Simulation summary

Formula & Space group & System & Method & Result & measured \\
\hline
rock salt CaS & - & - & GGA-PBE & bulk modulus B 57 GPa & bulk modulus 64 GPa (high-pressure equation of state) \\
hcp Mg & P63/mmc & +1.5% biaxial strain in the (0001) plane, other dimensions held & r²SCAN & in-plane ρλ product 10.73 10⁻¹⁶ Ω m²; (ρλ)_c 9.896 10⁻¹⁶ Ω m²; strain energy 3.485 meV/atom; mean in-plane normal stress in the tension-positive convention 1.396 GPa & - \\